First-principles data

According to r²SCAN, O substituting for N in Li3N (P6/mmm) (1 in 8) (remark: doubtful: the moment doesn't fit the electron count, so bands are partly filled on this k-mesh) has a theoretical largest energy gap near the Fermi level of 0.872 eV and a theoretical occupied-unoccupied gap of 0.000 eV. Measurements on undoped Li3N (hexagonal alpha-Li3N, P6/mmm) find a band gap of 2.18 eV (single crystal, optical measurement). According to WC, Sr2SiGeH12 (R-3m) (remark: doubtful: it includes the strain energy of another functional's geometry) has an E_mix (ref. SrGeH6 and SrSiH6, both R-3m) of 0.969 meV per atom. According to MS-PBEl, vanadium-site tantalum (Ta_V) in VFe4AlSi2 (R-3m) (1 out of 4) (remark: doubtful: it includes the strain energy of another functional's geometry) has a substitution energy of 0.65 eV. According to optB88-vdW, the (100) surface of HfIr2In (I4/mmm) (6.4 Å film) has a N(E) within ~0.2 eV of E_F of 0.759 states/eV per atom.